Computed values

Task: estimate the HSE06 hybrid DFT result for MnRh2Al4 (R-3m).
Answer: theoretical bandgap energy 0.00 eV

Q: What does r2SCAN meta-GGA give for AsCu3MoSe3 (Cmc21)?
A: The rigidity modulus is 26 GPa and the Young's modulus of elasticity is 65 GPa.

Q: What does r2SCAN meta-GGA give for RhTe6Zr2 (C2/m)?
A: The net magnetic moment μ is 0.00 μ_B/atom.

Task: estimate the r2SCAN meta-GGA result for the (2-1-12) surface of La8(CN2)3N6 (P-31m) (remark: on (2−1−12), C next to La, H to N).
Answer: r2SCAN energy of CH4 fragments coadsorbed on neighboring sites 0.01 eV

Q: What does r2SCAN+rVV10 give for BaMgSe2 (Pnma)?
A: The rigidity modulus is 20 GPa and the Young's modulus of elasticity is 52 GPa.

Task: estimate the r2SCAN+rVV10 result for YCI (C2/m).
Answer: rigidity modulus 17 GPa and Young's modulus of elasticity 43 GPa

Q: What does r2SCAN meta-GGA give for a (1 0 1) slab of AuHTh (Cmcm)?
A: The vacuum work function is 3.48 eV.

Task: estimate the r2SCAN meta-GGA result for Co3Pt4Si (Cmmm).
Answer: E_f -0.29 eV per atom

Task: estimate the r2SCAN meta-GGA result for TiBeSi (P63/mmc).
Answer: bulk elastic modulus 142 GPa

Task: estimate the r2SCAN+rVV10 result for a (0 0 1) slab of HgMg4S5 (I4/m).
Answer: surface energy 0.58 J m⁻²

Q: What does r2SCAN meta-GGA give for La3Li3O12W2 (Ia-3d)?
A: The rigidity modulus is 67 GPa and the Young's modulus of elasticity is 171 GPa.

Task: estimate the the study of a defect (r2SCAN, against HSE06's band edges) result for H_i in FO4Sc3 (Pnma).
Answer: defect formation enthalpy at mid-gap E_F under the growth conditions most favourable to the defect 0.69 eV

Q: What does r2SCAN meta-GGA give for InO4Ru (P21/c)?
A: The net magnetic moment μ is 0.00 μ_B/atom.

Q: What does r2SCAN+rVV10 give for scheelite strontium tungstate?
A: The bulk elastic modulus is 78 GPa.
Measurements on SrWO4 (I41/a) find a bulk modulus of 63 GPa (scheelite, powder, ADXRD in diamond-anvil cell).

Q: What does r2SCAN meta-GGA give for O6RaSr2 (C2/c)?
A: The position of the hole polaron level relative to the valence band edge is 2.61 eV and the self-trapped hole (STH) binding energy is 1.27 eV.

Task: estimate the r2SCAN+rVV10 result for H2NaS3 (P1).
Answer: E_f -0.42 eV per atom

Q: What does DD-r2SCANH with spin-orbit coupling give for Hg3P16Sn8Zn5 (C2)?
A: The DD-r²SCANH E_g(min. direct) − E_g(fundamental) is 0.00 eV.

Q: What does r2SCAN meta-GGA give for Ca7O10Sc2 (C2/m)?
A: The volume per atom is 13.8 Å3/atom.

Task: estimate the revTPSS result for Ti4GaGe (P-6).
Answer: density ρ 5.74 g cm⁻³ and DOS at E_F 0.79 per eV per atom

Task: estimate the r2SCAN meta-GGA result for AsGeInSi (I212121).
Answer: clamped-ion permittivity ε_∞ computed with the r2SCAN functional 14.71

Q: What does r2SCAN meta-GGA give for BeF4Mg (I41/amd)?
A: The bulk elastic modulus is 111 GPa.

Task: estimate the r2SCAN meta-GGA result for the (103) surface of MgZnTiO4 (P4122).
Answer: surface energy 1.44 J m⁻²

Q: What does r2SCAN meta-GGA give for ZrIn2 (I41/amd)?
A: The E_f is -0.40 eV per atom.
Experiment gives ZrIn2 (I41/amd) a formation enthalpy of -114.6 kJ/mol (298 K, drop solution calorimetry in liquid aluminium).

Q: What does r2SCAN+rVV10 give for InLaTe (P4/nmm)?
A: The rigidity modulus is 23 GPa and the Young's modulus of elasticity is 61 GPa.